Simulation summary

GGA-PBE gives SrAl2PbO6 (P4/mmm) a near-Fermi-level density of states (DOS, window half-width ≈ 0.2 eV) of 0.700 states/eV per atom. GGA-PBE predicts that tetragonal SnNbSr2O6 (#123) has a formation energy of -2.5 eV/atom. GW (G₀W₀@PBE) predicts that tetragonal PbCsBr2Cl (#123) (-1% (110) biaxial strain) has a computed minimum vertical band gap of 2.174 eV. Experimentally, unstrained PbCsBr2Cl (alloy, Pnma) has a band gap of 2.59 eV. PBE+D3(BJ) gives tetragonal H4ScNF4 (#140) (at p = 2 GPa) an average volume per atom of 10 Å³/atom. Experiment gives H4ScNF4 (Pnma) at ambient pressure a volume of 10.73 Å³/atom (93 K, diffraction). rVV10 gives rhombohedral ordered Sc0.75In0.25N (#166) a computed minimum vertical band gap of 1.642 eV. DFT-LDA gives Ta3CN2 (R32) (remark: doubtful) a formation energy of -1.2 eV/atom. HSE06@PBE predicts that tetragonal LaSi2NbO8 (#119) (+2.4% (100) biaxial strain, out-of-plane dimension fixed) has a computed Eg of 4.0 eV. LAK predicts that orthorhombic VCuSSe (#25) has a total magnetic moment per atom of 0.5 Bohr magnetons per atom. MACE-MPA-0 (machine-learned potential) predicts that rhombohedral InScO3 (#161) (+0.5% (10-10) biaxial strain) has a wavenumber of the lowest-lying optical phonon at the Brillouin zone centre (negative if imaginary) of 133.3 cm-1. rev-vdW-DF2 gives monoclinic NbYO4 (#4) (-1% (001) biaxial strain) a computed minimum vertical band gap of 2.911 eV. In the lab, unstrained NbYO4 (C2/c) shows a band gap of 4.1 eV (powder, absorption edge and luminescence excitation). GGA-PBE predicts that orthorhombic In2CuAg5 (#25) (+2% strain applied along the [010] axis) has a computed Eg of 0.0 eV. DFT-LDA gives orthorhombic MoW3Se6Te2 (#25) a directionally averaged hole effective mass (harmonic mean) of 0.995 m₀. GGA-PBEsol predicts that murashkoite (FeP) (+2% (010) biaxial strain) (remark: doubtful) has a near-Fermi-level density of states (DOS, window half-width ≈ 0.2 eV) of 0.203 states/eV per atom. GGA-PBE gives monoclinic ordered Hg0.5Zn0.5S (#3) (uniaxially strained by +2.4% along [001], zero transverse strain) an electron effective mass m* of 0.12 m₀. DFT-LDA predicts that hexagonal ZnRbCO3F (#187) has an electron effective mass m* of 0.38 m₀. GGA-PBEsol gives monoclinic GaFe2P (#4) a formation energy of -0.4 eV/atom.